Simulation summary

When a LaScNi₂Sn₂(101̄0) slab [P3̄m1] (thickness t = 3.8 Å) is calculated with HSE03, the work function φ is 4.26 eV.
We ran HSE03 on the (010) surface of GaAlBAs3 [Imm2] (11.3 Å film) and found that its ionization potential is 5.00 eV.
When the (110) surface of Ba2Hf3O8 [C2/m] (17.1 Å film) is calculated with HSE, the theoretical Eg^dir is 5.080 eV.
When La2PdAs2 [P63/mmc] is calculated with r²SCAN, the unit cell dimension a is 4.401 Å and the c-axis lattice parameter is 15.15 Å.
When a CsO(110) slab [Cmce] (thickness t = 15.9 Å) is calculated with r²SCAN, the surface energy σ is 0.25 J m⁻².
When HfTiNbN₃ [P3m1] is calculated with MACE-MPA-0 (machine-learned potential), the lowest zone-center optical phonon frequency (negative if imaginary) is 98.28 cm⁻¹.
We ran DFT-LDA on a SrCF(010) slab [C2/m] (thickness t = 10.2 Å) and found that its electron affinity is 1.36 eV.
We ran GGA-PBEsol on Ba₄Ru₃O₁₀ [Cmce] and found that its DOS near EF (about ±0.4 eV) is 0.555 states/eV per atom, its spin polarization near EF is -3.73 % and its maximum local spin moment is 0.493 μB. Experiment gives it an ordered moment of 1 μB (for Ru, roughly, the largest, on the Ru at the trimers' ends).
We ran vdW-DF-cx on WTe₂ [P6̄m2] (remark: doubtful) and found that its hole eff. mass (directional harmonic avg.) is 1.474 m0.
We ran r²SCAN on RuO₂ [Pa3̄] and found that its cell volume per atom is 9.5 Å3/atom. When RuO2 (P42/mnm) is measured, the volume is 10.46 Å³/atom (diffraction).
When a neutral tantalum vacancy defect in Ta₂W₉Mo [I4/mmm] (24-atom supercell, referenced to the pure elements) is calculated with HSE (remark: doubtful: it includes the strain energy of another functional's geometry), the E_f is 5.18 eV.
When a neutral zinc antisite on the platinum site in ScPt₂Zn [P4/mmm] (supercell of 32 atoms) is calculated with r²SCAN, the mean outward NN displacement Δr around the defect is -0.002 Å and the maximum change in position of a host atom is 0.095 Å.
We ran DFT-LDA on a neutral gallium antisite on the phosphorus site (next to 1 Ga and 3 In) in InGa₂P₃ [Pmn2₁] (24-atom supercell, referenced to the pure elements) (remark: doubtful: it includes the strain energy of another functional's geometry) and found that its E_f is 1.96 eV.
We ran r²SCAN on a substitutional titanium impurity at the scandium site in Sc₄Ru₃In [P4/mmm] (1 in every 16 substituted) and found that its ΔE_sub is 0.01 eV.
We ran HSE on a Sc₃AlN₄(010) slab [Pmmn] (thickness t = 11.1 Å) and found that its average nearest-neighbor distance is 2.142 Å, its slab thickness d between the centres of the outermost atoms is 8.902 Å and its shortest nearest-neighbor distance is 2.051 Å.
We ran r2SCAN+rVV10 on Sr₅Bi₂O₂ [P4/mmm] and found that its theoretical widest gap in the density of states around EF is 0.956 eV and its theoretical energy gap between occupied and unoccupied states is 0.956 eV.
When CsAg₂BrCl₂ [Cmcm] is calculated with r²SCAN, the E_form is -1.13 eV per atom.
When a V₅W₄Ru(101) slab [P4/mmm] (thickness t = 8.9 Å) is calculated with HSE12s+SOC, the theoretical E_gap is 0.00 eV.
When a substitutional iron impurity at the copper site in Cu₂ZnSnSe₄ [I4̄2m] (1 in every 10 substituted) is calculated with r²SCAN, the unit cell dimension a is 5.702 Å, the c-axis lattice parameter is 11.44 Å, the doped-site bond distance d_avg, averaged over the 4 nearest neighbours is 2.430 Å and the ΔV_atom/V_atom is 0.621 %.
We ran GGA-PBEsol on Cd₄HgS₄Te [Imm2] (remark: without LO-TO splitting) and found that its top zone-centre optical mode is 271 cm⁻¹.
When Sr₂AsBr [I4₁/amd] is calculated with r²SCAN, the second-order elastic constant C33 is 41.16 GPa, the second-order elastic constant C44 is 16.70 GPa, the ν_VRH is 0.224, the aggregate compressional wave velocity VP is 3.775 km s⁻¹, the transverse wave speed cT in a polycrystalline solid is 2.253 km s⁻¹ and the Debye temperature from elastic constants is 231.9 K.
We ran r²SCAN on Sb substituting for V in CV2 [P-3m1] (1 in 18) and found that its ΔE_sub is 3.57 eV.
When a neutral interstitial hydrogen atom in LuLaO₂ [R3̄m] (supercell of 28 atoms) is calculated with GGA-PBEsol, the DOS near EF (about ±0.4 eV) is 0.279 states/eV per atom.
When AgInBi [Immm] is calculated with r2SCAN+SOC, the DOS near EF (about ±0.2 eV) is 0.403 states/eV per atom.
We ran r²SCAN on a neutral hydrogen vacancy defect in BaHAt [P4/nmm] (24-atom supercell, referenced to the pure elements) and found that its E_f is 1.18 eV.
We ran SevenNet-l3i5 (machine-learned potential) on NbPd4 [I4/m] and found that its GH is 55.25 GPa, its VRH-averaged elastic modulus E is 151.8 GPa, its second-order elastic constant C11 is 253.5 GPa, its second-order elastic constant C12 is 155.8 GPa, its second-order elastic constant C13 is 184.4 GPa and its second-order elastic constant C33 is 246.7 GPa.
We ran GGA-PBEsol on Sr2Ca2Mg [I4/mmm] and found that its DOS near EF (about ±0.2 eV) is 1.155 states/eV per atom, its GH is 6.49 GPa, its VRH-averaged elastic modulus E is 17.29 GPa, its second-order elastic constant C11 is 23.26 GPa, its second-order elastic constant C12 is 13.34 GPa and its second-order elastic constant C13 is 16.46 GPa.
When a substitutional mercury impurity at the gallium site in MgGa₂SnAs₄ [I4̄2m] (1 in every 10 substituted) is calculated with PET-OMAD-S+D3(BJ) (machine-learned potential), the ΔE_sub is 1.13 eV.
When KIrS₂ [R3m] is calculated with r²SCAN, the electron band mass is 0.44 m0.
We ran GGA-PBEsol on In₅S₈ [I4̄m2] and found that its DOS near EF (about ±0.4 eV) is 0.698 states/eV per atom.
We ran GGA-PBEsol on a neutral La vacancy in LaMnSi [P4/nmm] (24-atom cell, from the pure elements) and found that its E_f is 3.10 eV.
When Nb₃Mo₉S₆AsSe₁₇ [P31m] is calculated with r²SCAN, the DOS near EF (about ±0.4 eV) is 0.318 states/eV per atom.